Simulation summary

the Ni-In-Ga compound Ni3InGa2 (P4/mmm) was studied in DFT-PBEsol, where its formation enthalpy equals -0.33 eV/atom.
AlBP2 (I-42d) was studied in DFT-HSE06, where its formation enthalpy equals -0.44 eV/atom.
Within DFT-r2SCAN, Li4B3C9 (Amm2) is found to have a formation enthalpy of -0.23 eV/atom.
TbCuS2 (terbium copper sulfide) (P2_1/c) was studied in DFT-r2SCAN, where its formation enthalpy equals -1.62 eV/atom.
chalcopyrite AlCuSe2 was studied in DFT-r2SCAN, where its formation enthalpy equals -0.75 eV/atom.
Fe3Al4Si (P4/mmm) was studied in DFT-r2SCAN, where its formation enthalpy equals -0.23 eV/atom.
the V-Re-Tc compound V2ReTc (Fm-3m) was studied in DFT-r2SCAN, where its formation enthalpy equals -0.44 eV/atom.
Within r2SCAN+rVV10, TiTeSe2O8 (Ibca) is found to have a formation enthalpy of -1.49 eV/atom.
Li2BiSbO6 (R3) was studied in DFT-r2SCAN, where its formation enthalpy equals -1.55 eV/atom.
Within DFT-r2SCAN, Ba2LaAuO6 (barium lanthanum gold oxide) (R-3) is found to have a formation enthalpy of -2.26 eV/atom.
Ba2Pd (P63/mmc) was studied in DFT-r2SCAN, where its formation enthalpy equals -0.33 eV/atom.
Mg3WO6 (magnesium tungsten oxide) (R3) was studied in r2SCAN+U, where its formation enthalpy equals -2.76 eV/atom.
BaLaGe6 (barium lanthanum germanide) (P-6m2) was studied in DFT-r2SCAN, where its formation enthalpy equals -0.41 eV/atom.
Within DFT-HSE06, ZnWN2 (zinc tungsten nitride) (P6_3mc) is found to have a formation enthalpy of -0.31 eV/atom.
Within DFT-r2SCAN, Pd2Rh2Ba5Ge4H5F (I-4m2) is found to have a formation enthalpy of -0.96 eV/atom.
PdS2 (palladium sulfide) (Pnnm) was studied in DFT-r2SCAN, where its formation enthalpy equals -0.28 eV/atom. Experimentally, PdS2 (Pbca) has a formation enthalpy of -81 kJ/mol, or -0.28 eV/atom (298 K, thermochemical tables).
Within DFT-r2SCAN, W23Si44Bi8As2 (P4/mmm) is found to have a formation enthalpy of -0.25 eV/atom.
Within DFT-r2SCAN, Ta2Si4O13 (P321) is found to have a formation enthalpy of -2.95 eV/atom.
Ho2Ni3Si5 (holmium nickel silicide) (Ibam) was studied in DFT-r2SCAN, where its formation enthalpy equals -0.82 eV/atom.
Within DFT-r2SCAN, Th2SiH2S (P-6m2) is found to have a formation enthalpy of -1.11 eV/atom.
Within PBE0, O2F2 (C2) is found to have a formation enthalpy of 0.07 eV/atom.
Within DFT-r2SCAN, Zr5NbN6 (zirconium niobium nitride) (C2/m) is found to have a formation enthalpy of -1.81 eV/atom.
SmRh3O6 (C2/m) was studied in DFT-r2SCAN, where its formation enthalpy equals -1.59 eV/atom.
Within DFT-r2SCAN, CaGa2P2 (P2/m) is found to have a formation enthalpy of -0.80 eV/atom.
Within r2SCANh, Zn2Ti3O8 (zinc titanium oxide) (P31c) is found to have a formation enthalpy of -2.82 eV/atom.
Within r2SCAN+rVV10, AcCoC2 (actinium cobalt carbide) (P4_1) is found to have a formation enthalpy of -0.20 eV/atom.
Hf4NH5 (R-3m) was studied in DFT-r2SCAN, where its formation enthalpy equals -0.80 eV/atom.
Within DFT-r2SCAN, Pd3CuIn4 (Im-3m) is found to have a formation enthalpy of -0.41 eV/atom.
Within r2SCAN+U, 2H-NiBaO3 (P6_3/mmc) is found to have a formation enthalpy of -1.88 eV/atom.
Within DFT-r2SCAN, W2OsN (tungsten osmium nitride) (P6_3/mmc) is found to have a formation enthalpy of -0.28 eV/atom.
Sr3Ga2O6 (strontium gallium oxide) (I4/mmm) was studied in DFT-r2SCAN, where its formation enthalpy equals -2.65 eV/atom.
HgMgSi2As4 (I-4) was studied in DFT-HSE06, where its formation enthalpy equals -0.23 eV/atom.